Formula; Symmetry; Case; Functional; V/N [A^3/atom]; lab value
L10 NiCu; -; uniaxially strained by +1% along [100]; DFT (PBEsol); 10.8; -
WZ aluminium arsenide; -; -; DFT (r2SCAN); 22.9; AlAs (F-43m): volume 22.67 Å³/atom (diffraction)
TiSi2O6; C222, #21; at p = 2 GPa; DFT (PBEsol); 15.4; -
ilmenite-type magnesium metastannate; R-3, #148; -; SevenNet-0 (machine-learned potential); 11.7; -
AlGaN2; P3m1, #156; -; PET-OMat-S (machine-learned potential); 11.2; -
lanthanum orthotantalate; P2/c, #13; uniaxially strained by +1% along [001]; DFT (PBEsol); 13.6; unstrained LaTaO4 (Cmc21): volume 13.70 Å³/atom (diffraction)
NiPdMnFe; Pmmm, #47; uniaxially strained by -2% along [010]; DFT (PBE); 13.1; -
Sn8CuAu; C222, #21; -; DFT (r2SCAN); 24.6; -